formula & space group & case & functional & calculated VBM–CBM gap [eV] & measured \\
\hline
wurtzite ZnS(11-20) surface & P63mc & 5.8 Å thin film & HSE06@PBE & 3.84 & bulk ZnS (2H, P63mc): band gap = 3.91 eV (2 K, gap at Gamma) \\
GaAlAsSb(11-20) surface & P3m1 & 4.2 Å thin film & GGA-PBE & 1.65 & - \\
PtAgCu3(11-20) surface & R3m & 5.5 Å thin film & AM05 & 0.00 & - \\
orthorhombic CaCl2 & Pnnm & (010) surface, 19.2 Å film & r²SCAN & 5.85 & bulk CaCl2 (Pnnm): band gap = 10.5 eV (single crystal, XPS and quantum yield) \\
ZrO2 & - & film with its surfaces parallel to the (101) planes, thickness: approx. 15 Å & HSE06@PBE & 5.71 & - \\
HfTiN2Cl2 & P21/m & 2D sheet, 1-layer-thick film & vdW-DF-cx & 1.11 & - \\
wurtzite CdSe & P63mc & (10-10) surface, 11.2 Å film & PBE+D4 & 1.19 & bulk CdSe (P63mc): band gap = 1.7 eV (300 K) \\
Fe & - & film with its surfaces parallel to the (111) planes, t ≈ 8 Å, outermost Fe atoms replaced with Ag & GGA-PBE & 0.00 & - \\
KLaTiO4(1 0 0) surface & P4/nmm & 9.5 Å thin film & HSE & 4.18 & bulk KLaTiO4 (P4/nmm): band gap = 4.09 eV (powder) \\
beta-Si3N4 & - & - & PBE0@PBE & 6.42 & Si3N4 (amorphous): band gap = 5.0 eV (stoichiometric) \\
CdZnSeTe & R3m & - & HSE06@PBE & 1.35 & - \\
tetragonal PbWO4(0 0 1) surface & - & 14.9 Å thin film & PBE0@PBE & 5.05 & bulk PbWO4 (scheelite, I41/a): band gap = 3.9 eV \\